Benchmark for ZrPt8 (I4/mmm)

Lattice constant c. Calculations give 3.971 Å with r2SCAN meta-GGA. In the lab it is 3.96 Å (polycrystal, X-ray diffraction at room temperature).

Lattice constant a. Calculations give 8.443 Å with r2SCAN meta-GGA. Measurements give 8.411 Å (polycrystal, X-ray diffraction at room temperature).